crystal & space group & system & functional & remark & result & expt. \\
\hline
α-cristobalite SiO2 & P41212 & - & PBE+D3(BJ) & - & theoretical smallest direct gap 6.712 eV & SiO2 (P42/mnm): optical gap 8.75 eV (single crystal, 290 K, optical absorption threshold) \\
LiAsCr$_{4}$O$_{8}$ & I-4m2, no. 119 & - & revPBE & - & theoretical band gap 0.93 eV & - \\
Zn2SSe & P3m1 & +2% uniaxial strain along [11-20], other dimensions held & DFT-PBE & - & mean distance to the nearest neighbour 2.402 Å; shortest distance from Zn to its first shell of neighbours 2.370 Å; longest distance from Zn to its first shell of neighbours 2.499 Å & - \\
ordered CdSe$_{0.5}$Te$_{0.5}$ & - & free-standing 2D crystal & rev-vdW-DF2 & - & density of states within about 0.2 eV of the Fermi level 0.204 states/eV per atom & - \\
Ge3Si & P3m1 & - & Tersoff (force field) & - & lowest optical phonon at the zone centre (negative if imaginary) 74.22 cm⁻¹ & - \\
Y$_{2}$GeSiO$_{7}$ & Cm, no. 8 & - & revPBE & - & theoretical band gap 4.61 eV & - \\
CrMn$_{2}$Te$_{3}$ & C2/m, no. 12 & - & DFT (r2SCAN) & - & density of states within about 0.4 eV of the Fermi level 0.371 states/eV per atom; spin polarisation near the Fermi level -76.17 %; largest spin moment on one atom 4.136 μB & - \\
NbCoPb & F-43m & - & DFT-PBE & without LO-TO splitting & highest zone-center phonon frequency 232 cm⁻¹ & - \\